DFT results

formula; symmetry; system; functional; result; experiment
AgZn₂InS₄(102) slab; I4̄; -; r²SCAN; E_surf 0.50 J m⁻²; -
HfZr3N; Pmn21; interstitial Ga; r²SCAN; "interstitial gallium binding energy -1.07 eV; ΔV_rel(Ga_i) 22.0 Å³; ΔM_tot of the cell on adding one Ga atom 0.00 μ_B"; -
BiSb₃Te₆; R3m; -; the study of doping limits (r2SCAN+rVV10, against HSE06's band edges); "upper limit of the Fermi level under n-type doping, measured down from the CBM 0.21 eV; p-type Fermi level limit above Ev -0.20 eV"; -
GaAl₃N₄; Pm; -; r2SCAN+rVV10; "crystal density 4.05 g/cm³; ΔE vs. competing phases 5 meV/atom; cohesive energy Ec 5.61 eV per atom"; -
Ti₂VC₃(103) slab; Immm; -; r²SCAN; E_surf 1.54 J m⁻²; -
Cd₃O₂(SO₄); P1̄; -; r²SCAN; formation energy per atom -1.42 eV per atom; -
TiMnGa2; P4/mmm; (211) surface; r²SCAN; electron work function 4.13 eV; -
CsCl-type CaHg(110) slab; -; -; r2SCAN+rVV10; E_surf 0.84 J m⁻²; -
Tb₃CuGeSe₇; P6₃; -; HSE; formation energy per atom -1.47 eV per atom; -
Zr₅Sn₃C; P6₃/mcm; -; r²SCAN; average volume per atom 20.2 Å³/atom; volume = 19.82 Å³/atom (diffraction)
full-Heusler Co₂MnSb; -; -; r²SCAN; "crystal density 9.18 g/cm³; ΔE vs. competing phases -9 meV/atom; cohesive energy Ec 3.97 eV per atom; DOS at EF 0.20 per eV per atom"; -
pyrochlore Cd₂Ta₂O₇; -; interstitial Fe atom; r2SCAN, against HSE06's band edges; depth of the defect's deepest level from the nearer band edge 1.37 eV; -
Ti4Ni2O; Fd-3m; (311) surface; r²SCAN; E_surf 2.40 J m⁻²; -
LiMoN₂; R3m; -; r²SCAN; calculated energy band gap 0.00 eV; -
ScAlCO; P63mc; -; derived from HSE06, and from the study of doping limits (r2SCAN+rVV10, against HSE06's band edges); width of the Fermi-level window between the doping limits 2.41 eV; -
Th2Cu; I4/mcm; -; r²SCAN; "crystal density 11.47 g/cm³; ΔE vs. competing phases 11 meV/atom; cohesive energy Ec 5.34 eV per atom; DOS at EF 1.10 per eV per atom"; -
Ag3Hg2In3Te8; P-4; -; r2SCAN+rVV10; "elongation of the crystal's equilibrium form 1; flatness of the Wulff polyhedron 1.441; percentage area of the main crystallographic form in the equilibrium habit 37 %; average surface energy γ_avg of the Wulff particle 0.33 J m⁻²; 5 nm particle formation energy -0.188 eV per atom; sphericity of the Wulff shape 0.87"; -
Ca₂BiO₂(AsO₄); Cmc2₁; -; r2SCAN0; calculated energy band gap 5.57 eV; -
HfGa₈C₇; R3̄m; -; HSE; average volume per atom 12.3 Å³/atom; -
Bi₂MgTe₄; R3̄m; -; r2SCAN+rVV10; K0 32 GPa; -
InSb; P4/nmm; (102) surface; r2SCAN+rVV10; E_surf 0.43 J m⁻²; -
Hf₂Sn; I4/mcm; -; r²SCAN; "crystal density 11.92 g/cm³; ΔE vs. competing phases 50 meV/atom; cohesive energy Ec 5.66 eV per atom; DOS at EF 0.36 per eV per atom"; -
YScS₂(101̄4) slab; R3̄m; -; r2SCAN+rVV10; electron work function 2.52 eV; -
Y₃TaN₄(010) slab; Cmmm; -; r2SCAN+rVV10; E_surf 1.53 J m⁻²; -